Computed values

Formula; Space group; Case; Functional; Remark; Result; expt.
orthorhombic HfNb2Sb(001) surface; Cmcm; 3.6 Å film; HISS; doubtful: it includes the strain energy of another functional's geometry; surface energy 2.10 J/m2; -
orthorhombic NbNiAs(100) surface; Pnma; 12.5 Å film; HISS; -; calculated band gap 0.00 eV; -
OsCl4; Cmmm; neutral Cl vacancy (2-fold site), 30-atom cell; rVV10; -; "net spin moment of the cell 1 μB; largest spin moment on one atom 1.583 μB"; -
In2Ga2BAs5; I-4m2; (100) surface, 4.0 Å film; optB88-vdW; -; ionization potential 4.69 eV; -
triclinic Cu4Hg2Si2S4Te3Se; P1; -; DFT-HSE06; -; mean distance from Te to its 4 nearest neighbours 2.622 Å; -
monoclinic La4SnAsS2; P2/m; neutral La vacancy defect (VLa) (next to 1 As, 3 S and 2 Sn), 32-atom cell; DFT-r2SCAN; -; "mean outward shift of the defect site's first shell of neighbours 0.015 Å; largest shift of a host atom 0.218 Å"; -
monoclinic Sn2MnTe4; C2/m; -; HSEsol; -; calculated band gap 0.00 eV; -
cubic RuCoGa2(110) surface; Fm-3m; 10.3 Å film; DFT-PBEsol; -; surface energy 1.95 J/m2; -
ZnGa5O8; I-4m2; -; HSE03; -; density of states within about 0.4 eV of the Fermi level 0.074 states/eV per atom; -
tetragonal Ba2Zn4In3Sn; P-4m2; substitutional Li impurity at the Zn site (LiZn) (site 2 of 3), 1 in 16; WC; doubtful: it includes the strain energy of another functional's geometry; substitution energy -0.25 eV; -
ScSb5Se6Te3; -; 2D sheet; DFT-HSE06; doubtful; ionization potential 5.11 eV; -
monoclinic InAl3As3Sb(010) surface; Cm; 4.2 Å film; mBEEF; doubtful: it includes the strain energy of another functional's geometry; surface energy 0.54 J/m2; -
monoclinic AsSBr; P2_1/m; 2D sheet, 2 layers; TASK; -; ionization potential 6.41 eV; -
tetragonal Au4Zn3In; P4/mmm; neutral Zn vacancy defect (VZn) (site 1 of 3), 32-atom cell; AM05; doubtful; density of states within about 0.4 eV of the Fermi level 0.283 states/eV per atom; -
monoclinic CdHg2S3; Cc; -; BLYP+D3; doubtful: the gap is so narrow that the bands may be crossed or inverted; calculated band gap 0.07 eV; -
α-tantalum(311) surface; -; 3.5 Å film; vdW-DF2; -; calculated band gap 0.00 eV; bulk Ta (Im-3m): band gap 0 eV (a metal, no gap)